Simulation summary

Task: estimate the DFT (r2SCAN) result for TiTa2AgZnSn2Ge in I4 (remark: the magnetic order is undecided).
Answer: magnetic moment 0.01 μB per atom

Q: What does DFT (r2SCAN) give for La2NbAg in R-3m?
A: The magnetic moment is 0.00 μB per atom.

Task: estimate the DFT (PBEsol) result for hexagonal Mn3N in P-6m2 (remark: the magnetic order is undecided).
Answer: magnetic moment 0.00 μB per atom

Task: estimate the r2SCAN+U result for NiBF6 in P1 (remark: the magnetic order is undecided).
Answer: magnetic moment 0.12 μB per atom

Task: estimate the r2SCAN+rVV10 result for hexagonal Nb4TiSe8 in P63/mmc (remark: the magnetic order is undecided).
Answer: magnetic moment 0.00 μB per atom

Task: estimate the DFT (r2SCAN) result for orthorhombic Fe4ZrSi2 in Pnnm.
Answer: magnetic moment 1.33 μB per atom

Task: estimate the r2SCAN+rVV10 result for monoclinic AlCsTe2 in C2/c.
Answer: magnetic moment 0.00 μB per atom

Task: estimate the r2SCAN+rVV10 result for trigonal MoNbCo2S6 in P3m1.
Answer: magnetic moment 0.00 μB per atom

Q: What does r2SCAN+U give for Cd2Mn3O8 in C2/m (remark: the magnetic order is undecided)?
A: The magnetic moment is 0.69 μB per atom.

Task: estimate the DFT (PBEsol) result for cubic Os3HfB in Pm-3m.
Answer: magnetic moment 0.00 μB per atom

Task: estimate the r2SCAN+U result for NiSc2O4 in P21/c.
Answer: magnetic moment 0.00 μB per atom

Task: estimate the DFT (r2SCAN) result for BaCO3 in Cmcm.
Answer: magnetic moment 0.00 μB per atom

Task: estimate the DFT (r2SCAN) result for cubic Pd13Te3 in Fd-3m.
Answer: magnetic moment 0.00 μB per atom

Q: What does DFT (r2SCAN) give for triclinic RhYB2O6 in P-1?
A: The magnetic moment is 0.00 μB per atom.

Q: What does r2SCAN+rVV10 give for monoclinic MoAu2S4 in P21/m?
A: The magnetic moment is 0.00 μB per atom.

Q: What does r2SCAN+rVV10 give for As2TeSeS in P21/c?
A: The magnetic moment is 0.00 μB per atom.

Task: estimate the DFT (r2SCAN) result for trigonal GeIr2O6 in P-31m (remark: the magnetic order is undecided).
Answer: magnetic moment 0.22 μB per atom

Q: What does DFT (r2SCAN) give for SrRu2O4 in Pnma?
A: The magnetic moment is 0.00 μB per atom.

Q: What does r2SCAN+rVV10 give for monoclinic AuRbBr3 in C2/m?
A: The magnetic moment is 0.00 μB per atom.

Task: estimate the r2SCAN+rVV10 result for monoclinic SiS3 in P21/c.
Answer: magnetic moment 0.00 μB per atom

Q: What does DFT (r2SCAN) give for Hf2Si in Fddd?
A: The magnetic moment is 0.00 μB per atom.

Q: What does r2SCAN+rVV10 give for monoclinic Au3W2P5 in P21/m?
A: The magnetic moment is 0.00 μB per atom.

Measurements on VBO3 (R-3c) find a net moment of 0.362 μB/atom (from static magnetisation).
Task: estimate the r2SCAN+U result for calcite-type VBO3 in R-3c.
Answer: magnetic moment 0.40 μB per atom

Q: What does r2SCAN+rVV10 give for ZrVTe4 in P21/m?
A: The magnetic moment is 0.00 μB per atom.